Calculations on Sn₂Li₂S₃ (C2/m) with r2SCAN+rVV10 yield a shear modulus of 9 GPa and an E of 24 GPa. With r2SCAN, we obtain for ScAsO3 (R3m) a shear modulus of 33 GPa and an E of 88 GPa. Calculations on Ti(SeO3)2 (P21/c) with r2SCAN yield a shear modulus of 19 GPa and an E of 46 GPa. Calculations on SnHf₃ (I4/mmm) with r2SCAN yield a shear modulus of 68 GPa and an E of 171 GPa. Calculations on fingerite (V₆Cu₁₁O₂₆) with r2SCAN+U yield a shear modulus of 44 GPa and an E of 113 GPa. Calculations on RuSi2 (Cmce) with r2SCAN yield a shear modulus of 123 GPa and an E of 306 GPa. With r2SCAN, we obtain for tetragonal dimolybdenum nitride a shear modulus of 94 GPa and an E of 257 GPa. When Mo2N (fcc, Fm-3m) is measured, the Young's modulus is 401 GPa (film, nanoindentation). With r2SCAN, we obtain for SrMo₂O₁₂P₂ (P2₁/c) a shear modulus of 39 GPa and an E of 97 GPa. Calculations on Ti₄AsN₃ (P6₃/mmc) with r2SCAN yield a shear modulus of 154 GPa and an E of 381 GPa. With r2SCAN, we obtain for ZnNiCa (P6̄2m) a shear modulus of 29 GPa and an E of 76 GPa. With r2SCAN, we obtain for L12 Ir₃Ti a shear modulus of 184 GPa and an E of 463 GPa. Calculations on Mg2CdTe3 (Cc) with r2SCAN+rVV10 yield a shear modulus of 13 GPa and an E of 36 GPa. Calculations on osmium (Os) (P6₃/mmc) with r2SCAN yield a shear modulus of 281 GPa and an E of 692 GPa. Experiment gives Os (P63/mmc) a shear modulus of 275.2 GPa (single crystal, Hill average of measured single-crystal constants) and a Young's modulus of 675.2 GPa (single crystal, Hill average of measured single-crystal constants). Calculations on CdCu₂GeSe₃S (Cm) with r2SCAN+rVV10 yield a shear modulus of 25 GPa and an E of 68 GPa. With r2SCAN, we obtain for Er2Pd3Ga5 (Cmc21) a shear modulus of 34 GPa and an E of 93 GPa. Calculations on PtGeSe (Pca2₁) with r2SCAN yield a shear modulus of 77 GPa and an E of 194 GPa. With r2SCAN, we obtain for Ir₂Bi₅O₁₂ (C2/m) a shear modulus of 48 GPa and an E of 128 GPa. Calculations on zirconium digermanide (ZrGe₂) (Cmcm) with PBEsol yield a shear modulus of 80 GPa and an E of 197 GPa. With r2SCAN+U, we obtain for double perovskite barium manganese tungstate a shear modulus of 68 GPa and an E of 175 GPa. Calculations on Mg4GeSi (R-3m) with r2SCAN yield a shear modulus of 50 GPa and an E of 117 GPa. Calculations on GaZnCo (P4/nmm) with r2SCAN yield a shear modulus of 48 GPa and an E of 130 GPa. Calculations on GaZnAu (F4̄3m) with r2SCAN yield a shear modulus of 12 GPa and an E of 34 GPa. With r2SCAN, we obtain for stillwellite-type NdSiBO₅ (P3₁) a shear modulus of 82 GPa and an E of 211 GPa. Calculations on titanium disulfide (TiS₂) (P3̄m1) with r2SCAN yield a shear modulus of 24 GPa and an E of 57 GPa.